- orthorhombic Ti-W-Co-Cu compound TiWCoCu in Pmmm, #47: HSEsol electronic DOS in a window of about ±0.4 eV centered on the Fermi energy 0.595 states/eV per atom, highest Gamma-point phonon wavenumber of the calculated cell 355.0 cm^-1
- tetragonal KNi2Se2 (potassium nickel selenide) in I4/mmm, #139, 12 GPa: PBEsol electronic DOS in a window of about ±0.2 eV centered on the Fermi energy 0.912 states/eV per atom, directionally averaged bare plasma frequency 3.650 eV, Drude plasma frequency for light polarized in the basal plane 3.941 eV, unscreened plasma frequency along c 2.985 eV, bulk resistivity × MFP, directional mean 12.11 10⁻¹⁶ Ω m², ρλ figure of merit for basal-plane transport 9.859 10⁻¹⁶ Ω m²
- trigonal InAl5As3P3 in P3m1, #156, (0001) biaxial strain, ε = -1%: GFN1-xTB (tight binding) strain energy Es 1.817 meV/atom, mean in-plane stress (negative in compression) -1.337 GPa
- rhombohedral Ta-Co-Al compound Ta2CoAl3 in R-3m, #166: SevenNet-l3i5 (machine-learned potential) (remark: without LO-TO splitting) highest Γ-point phonon frequency 592 cm^-1
- monoclinic CsRbOsO2F4 in Cm, #8: LDA mixing energy relative to Rb2OsO2F4 and Cs2OsO2F4 in the C2/m structure 7.332 meV/atom
- triclinic AgCdVSO3 in P1, #1, keeping the AgZnVSO3 lattice: HSE06 calculated minimum direct band gap 2.897 eV
- rhombohedral Sr3VAsO8 in R3m, #160: AM05 volume 14.0 Å3/atom
- orthorhombic SiGe in Pmma, #51: HSE06 calculated E_gap 0.94 eV [expt.: Si0.5Ge0.5 (alloy, amorphous): optical gap = 1.45 eV (film, hydrogenated a-Si,Ge:H, about 50 at.% Ge, glow discharge, Tauc plot)]
- Hf2ZrCN in R3m: HSE06 (remark: doubtful: it includes the strain energy of another functional's geometry) formation energy per atom -1.21 eV atom⁻¹
- orthorhombic ZrInSb2 (zirconium indium antimonide) in Amm2, #38: r2SCAN volume 25.1 Å3/atom
- tetragonal Ba-Sr-Zn compound BaSrZn2 in P4/mmm, #123: r2SCAN phonon-limited basal-plane resistivity at 300 K 28.37 micro-ohm cm, c-axis electron-phonon resistivity at 300 K 39.68 micro-ohm cm, electron-phonon mass enhancement parameter λ 0.476, electronic mean free path at T = 300 K 5.518 nm
- orthorhombic Fr2CuAgO4 (francium copper silver oxide) in Amm2, #38, uniaxially strained by +2% along [100]: DD-r²SCANH calculated E_gap 3.89 eV
- double perovskite barium indium tantalate: r2SCAN wavenumber of the lowest-lying optical phonon at the Brillouin zone centre (negative if imaginary) 68.56 cm^-1, ⟨ε∞⟩ 4.343, directionally averaged long-wavelength refractive index 2.084, extraordinary minus ordinary refractive index 0.000
- hexagonal Ba2InAuAs2 (barium indium gold arsenide) in P-6m2, #187: SevenNet-0 (machine-learned potential) isotropic shear modulus μ (Hill approximation) 6.13 GPa, VRH-averaged elastic modulus E 17.34 GPa, elastic constant C11 52.72 GPa, elastic constant C12 46.19 GPa, elastic constant C13 21.76 GPa, elastic constant C33 35.47 GPa
- orthorhombic BaAgSnSb (barium silver tin antimonide) in Cmcm, #63: MACE-MPA-0 (machine-learned potential) (remark: without LO-TO splitting) highest Γ-point phonon frequency 150 cm^-1
- tetragonal Sr2TiRuO6 (strontium titanium ruthenium oxide) in I4/m, #87: PBEsol electronic DOS in a window of about ±0.2 eV centered on the Fermi energy 0.285 states/eV per atom, spin polarisation in the vicinity of the Fermi level -47.50 %, highest spin moment of any atom 1.133 μB
- monoclinic Ir-Rh-Pt compound IrRhPt10 in C2/m, #12, +4.5% biaxial strain in (001), no Poisson relaxation: r²SCAN+SOC electronic DOS in a window of about ±0.4 eV centered on the Fermi energy 1.529 states/eV per atom
- rhombohedral Ga4BAs5 in R3m, #160, uniaxially strained by -0.5% along [11-20]: HSE06 calculated E_gap 0.63 eV
- CuPt-type InAlP2: LDA calculated minimum direct band gap 1.379 eV [expt.: Al0.5In0.5P (alloy, F-43m): smallest direct gap = 2.61 eV (film, 6e+17 carriers per cm³, p-type cladding layer in laser structure, photoreflectance)]
- orthorhombic La-Al compound La5Al in Cmmm, #65: r2SCAN density 6.056 g/cm3, mean nearest-neighbour distance 3.485 Å, unit-cell edge length a 4.996 Å, cell length c 4.952 Å, average distance from the Al site to its 12 nearest neighbors 3.539 Å
- Al5InAs6 in P-31m, -3% uniaxial strain along [1-100]: HSE03 electronic DOS in a window of about ±0.4 eV centered on the Fermi energy 0.241 states/eV per atom, strain energy Es 5.190 meV/atom, axial stress under uniaxial loading (tensile positive) -2.792 GPa
- tetragonal CaPt3P (calcium platinum phosphide) in P4mm, #99: HSE06 (remark: without LO-TO splitting) highest Γ-point phonon frequency 456 cm^-1
- orthorhombic Cd2SnZn2Te5 (cadmium tin zinc telluride) in Imm2, #44: PBEsol wavenumber of the lowest-lying optical phonon at the Brillouin zone centre (negative if imaginary) 18.94 cm^-1
- orthorhombic Be4SeS3 in Amm2, #38: HSE06 formation energy per atom -1.07 eV atom⁻¹
- tetragonal Hf2GeN4 in I-42d, #122, uniaxially strained by -2.4% along [001]: PBEsol (remark: without LO-TO splitting) highest Γ-point phonon frequency 787 cm^-1
- A15 V3Pt, (001) biaxial strain, ε = +2.4%: CHGNet 0.3.0 (machine-learned potential) (remark: without LO-TO splitting) highest Γ-point phonon frequency 181 cm^-1
- rhombohedral CaCrF6 (calcium chromium fluoride) in R-3, #148: r2SCAN volume 14.3 Å3/atom [expt.: volume = 14.54 Å³/atom (diffraction)]
- Sr2CdAsSb in Cmc21: HSE06 unit-cell edge length a 4.588 Å, b-axis lattice constant 17.13 Å, cell length c 8.035 Å, density 5.095 g/cm3, mean nearest-neighbour distance 2.932 Å, smallest first-neighbour distance of cadmium 2.740 Å
- AlB2-type chromium diboride in P6/mmm, #191, +2.25% shear deformation between [1-100] and [11-20]: HISS total magnetic moment per atom 0.79 μ_B/atom
- rhombohedral Zn3Mg2STe4 in R3m, #160: SevenNet-l3i5 (machine-learned potential) elastic constant C44 15.43 GPa, Poisson's ratio νH in the Hill approximation 0.330, longitudinal wave velocity of the polycrystalline aggregate 3.747 km s⁻¹, transverse wave speed cT in a polycrystalline solid 1.888 km s⁻¹, ΘD (elastic) 203.9 K
- monoclinic ScCuO2 (scandium copper oxide) in C2/m, #12: HSE06 unit-cell edge length a 5.591 Å, b-axis lattice constant 3.228 Å, cell length c 6.001 Å, density 4.534 g/cm3, mean nearest-neighbour distance 1.908 Å, mean Cu–neighbor distance (2 nearest neighbors) 1.837 Å
- monoclinic SnTaNbS6 (tin tantalum niobium sulfide) in Cm, #8: SevenNet-0 (machine-learned potential) highest Gamma-point phonon wavenumber of the calculated cell 410.1 cm^-1